Measurements on GeO2 (P42/mnm) find a volume of 9.21 Å³/atom (diffraction). At the PBE level, GeO2 (P63/mmc) shows an atomic volume of 21.4 Å³/atom.
According to PBEsol, tetragonal BaCaFe$_{2}$O$_{6}$ (P4/mmm) (no spin) has an atomic volume of 10.8 Å³/atom.
At the PET-MAD-S 1.6 (machine-learned potential) level, tetragonal Al$_{2}$PN (P$\bar{4}$m2) (at 2 GPa) shows an atomic volume of 14.6 Å³/atom.
According to PET-OMAD-S (machine-learned potential), monoclinic MgZnSn$_{2}$O$_{6}$ (Pm) (+0.5% uniaxial strain along [010]) has an atomic volume of 11.8 Å³/atom.
At the PET-OMat-S (machine-learned potential) level, rhombohedral K$_{2}$Mg$_{3}$Ga$_{3}$ (R3m) shows an atomic volume of 24.0 Å³/atom.
According to MACE-MPA-0 (machine-learned potential), Hf3SnO8 (Pm-3m) has an atomic volume of 11.0 Å³/atom.
According to PBE, tetragonal Ba$_{2}$ZrSnO$_{6}$ (P4/mmm) (+2.4% biaxial strain in the (001) plane) has an atomic volume of 15.4 Å³/atom.
At the rev-vdW-DF2 level, SnCd4SeTe4 (R3m) shows an atomic volume of 27.8 Å³/atom.